DFT results

Task: estimate the r2SCAN result for β-Ga2Se3 (space group Cc).
Answer: rate of change of the top mode's frequency with pressure 4.3 cm-1/GPa, mode Grüneisen parameter of the highest-frequency phonon 0.52, lowest mode gamma of vibrations at 50 cm-1 or higher 0.0 and B 34 GPa
Experimentally, it has a bulk modulus of 51 GPa (powder, high-pressure X-ray diffraction).

Task: estimate the r2SCAN result for monoclinic GaAlO3 (space group C2/m).
Answer: rate of change of the top mode's frequency with pressure 4.6 cm-1/GPa, mode Grüneisen parameter of the highest-frequency phonon 1.10, lowest mode gamma of vibrations at 50 cm-1 or higher -1.0 and B 192 GPa

Task: estimate the r2SCAN result for Sc3AlO6 (space group R-3).
Answer: rate of change of the top mode's frequency with pressure 4.6 cm-1/GPa, mode Grüneisen parameter of the highest-frequency phonon 1.26, lowest mode gamma of vibrations at 50 cm-1 or higher 0.23 and B 193 GPa

Task: estimate the r2SCAN+U result for BaW2O6 (space group C2/m).
Answer: rate of change of the top mode's frequency with pressure 3.0 cm-1/GPa, mode Grüneisen parameter of the highest-frequency phonon 0.32, lowest mode gamma of vibrations at 50 cm-1 or higher -0.7 and B 82 GPa

Q: What does r2SCAN give for YIr2B2 (space group Fddd)?
A: The rate of change of the top mode's frequency with pressure is 6.0 cm-1/GPa, the mode Grüneisen parameter of the highest-frequency phonon is 1.50, the lowest mode gamma of vibrations at 50 cm-1 or higher is -0.06 and the B is 208 GPa.

Q: What does r2SCAN+rVV10 give for NaCl·2H2O (space group P21/c)?
A: The rate of change of the top mode's frequency with pressure is -1.9 cm-1/GPa, the mode Grüneisen parameter of the highest-frequency phonon is -0.01, the lowest mode gamma of vibrations at 50 cm-1 or higher is -1.2 and the B is 22 GPa.

Task: estimate the r2SCAN result for Y2CoGa8 (space group P4/mmm).
Answer: rate of change of the top mode's frequency with pressure 5.5 cm-1/GPa, mode Grüneisen parameter of the highest-frequency phonon 1.89, lowest mode gamma of vibrations at 50 cm-1 or higher 0.94 and B 85 GPa

Q: What does r2SCAN give for EuCuSb (space group P63/mmc)?
A: The rate of change of the top mode's frequency with pressure is 5.1 cm-1/GPa, the mode Grüneisen parameter of the highest-frequency phonon is 1.38, the lowest mode gamma of vibrations at 50 cm-1 or higher is -1.0 and the B is 53 GPa.

Q: What does r2SCAN give for CrB4 (space group Immm)?
A: The rate of change of the top mode's frequency with pressure is 4.5 cm-1/GPa, the mode Grüneisen parameter of the highest-frequency phonon is 1.30, the lowest mode gamma of vibrations at 50 cm-1 or higher is 0.47 and the B is 279 GPa.
Measurements on CrB4 (Pnnm) find a bulk modulus of 230 GPa (powder, high-pressure X-ray diffraction).

Task: estimate the r2SCAN result for monoclinic beta-MoO3.
Answer: rate of change of the top mode's frequency with pressure -2.2 cm-1/GPa, mode Grüneisen parameter of the highest-frequency phonon -0.05 and B 25 GPa

Q: What does r2SCAN give for Sr2In2O5 (space group C2/m)?
A: The rate of change of the top mode's frequency with pressure is 6.8 cm-1/GPa, the mode Grüneisen parameter of the highest-frequency phonon is 1.47, the lowest mode gamma of vibrations at 50 cm-1 or higher is 0.14 and the B is 124 GPa.

Q: What does r2SCAN give for Fe13Ge3 (space group Pm-3m)?
A: The rate of change of the top mode's frequency with pressure is 3.4 cm-1/GPa, the mode Grüneisen parameter of the highest-frequency phonon is 1.81, the lowest mode gamma of vibrations at 50 cm-1 or higher is 1.3 and the B is 161 GPa.